formula & space group & system & theory & theoretical E$_{g}$ [eV] & experiment \\
\hline
monoclinic NbTaNa$_{2}$O$_{6}$ & C2 & - & HSE06@PBE & 5.88 & - \\
tetragonal YLaMgO$_{4}$ & I4mm & on the lattice of MgLaScO4 & r2SCAN & 3.29 & - \\
hexagonal ordered Ge$_{1.5}$Si$_{1.5}$N$_{4}$ & P$\bar{6}$ & +3.6% biaxial strain in the (0001) plane & PBE0@PBE & 4.21 & - \\
MoSSe & - & two-dimensional (2D) nanosheet & HSE03 & 2.05 & - \\
orthorhombic ordered W$_{0.6}$Mo$_{0.4}$ & Fmmm & -3% biaxial strain in the (001) plane, other dimensions held & PBE & 0.00 & - \\
trigonal Ga$_{4}$TeSe$_{2}$S & P3m1 & P3m1 order with 0% unlike pairs & PBE+D3(BJ) & 0.37 & - \\
CsSrCl3 & Cm & +1.5% uniaxial strain along [100] & PBE0@PBE & 7.18 & - \\
cubic PdCdLi$_{2}$ & Fm$\bar{3}$m & on the lattice of Li2CdPb & PBE & 0.00 & - \\
wurtzite ZnS & P63mc & -1.2% biaxial strain in the (0001) plane & PBE & 2.09 & unstrained ZnS (2H, P63mc): band gap = 3.91 eV (2 K, gap at Gamma) \\
cubic perovskite PbCsBr$_{3}$ & - & at 1 GPa & GW (G0W0 from PBE) & 2.50 & - \\
CuPt-ordered In$_{0.5}$Al$_{0.5}$P & R3m & -3.6% biaxial strain in the (0001) plane & HSE06@PBE & 1.59 & In0.5Al0.5P (alloy, F-43m): smallest direct gap = 2.61 eV (film, 6e+17 carriers per cm³, p-type cladding layer in laser structure, photoreflectance) \\
trigonal ordered Ga$_{0.25}$Al$_{0.75}$N & P3m1 & +1.6% uniaxial strain along [0001], other dimensions held & PBE0 & 5.40 & Ga0.25Al0.75N (alloy, P63mc): band gap = 5.2 eV (film, doped, 295 K, photoluminescence) \\
orthorhombic PbLaLiP$_{2}$ & Pmmm & -2.25% biaxial strain in the (001) plane, other dimensions held & PBE & 0.00 & - \\
InGaPAs & P3m1 & +0.5% biaxial strain in the (11-20) plane & WC & 0.25 & - \\
rhombohedral TaAg$_{2}$SbO$_{6}$ & R$\bar{3}$ & +3.6% shear strain between [1-100] and [0001] & HSE06@PBE & 3.33 & - \\
β-CsCl & - & - & HSE06@PBE & 6.26 & CsCl (Pm-3m): band gap = 8.2 eV \\